Computed values

When orthorhombic Al2PAs in Pmc21 (uniaxial [100] strain of +1.5%) is calculated with PET-OMat-S (machine-learned potential), the mean atomic volume is 22.3 Å³ per atom.
When orthorhombic OsB2 in Pmmn (at 3 GPa) is calculated with DFT-LDA, the mean atomic volume is 8.9 Å³ per atom. In the lab, OsB2 (Pmmn) at ambient pressure shows a volume of 9.18 Å³/atom (diffraction).
We ran GGA-PBEsol on cubic CoCu7 in Fm-3m (remark: not the ground state) and found that its mean atomic volume is 11.2 Å³ per atom.
When tetragonal CrAl3 in I4/mmm is calculated with HSE, the mean atomic volume is 15.3 Å³ per atom.